| crystal | symmetry | functional | volume [Å³/atom] | expt. |
|---|---|---|---|---|
| triclinic Ti₃NiBi₂Pb₂O₁₂ | P1 | r²SCAN+U | 13.2 | - |
| triclinic YLa₁₅Si₂₄O₇₂ | P1 | r²SCAN | 14.4 | - |
| orthorhombic HfRbF₅ | Cmce | r²SCAN | 14.9 | HfRbF5 (P21/c): volume 14.90 Å³/atom (diffraction) |
| rhombohedral KCdN₃O₆ | R3 | r²SCAN+rVV10 | 13.3 | volume 13.80 Å³/atom (diffraction) |
| Mn4Fe2Ga3 | I4/mmm | r²SCAN | 13.7 | - |
| rhombohedral Zn₁₇Y₂ | R3̄m | r²SCAN | 15.5 | volume 16.07 Å³/atom (diffraction) |
| tetragonal In₂AsP | P4̄m2 | r²SCAN+rVV10 | 26.8 | - |
| monoclinic TaHfSe₄ | Pm | r²SCAN | 24.9 | - |
| InGa3As4 | P-43m | r²SCAN | 24.1 | - |
| rhombohedral Sn₂₄NiGe₇Te₃₂ | R3m | r²SCAN+rVV10 | 31.0 | - |
| PbTi₂C MAX phase | - | r²SCAN | 15.6 | - |
| monoclinic Co₇CdB₁₆O₃₂ | C2 | r²SCAN+U | 8.1 | - |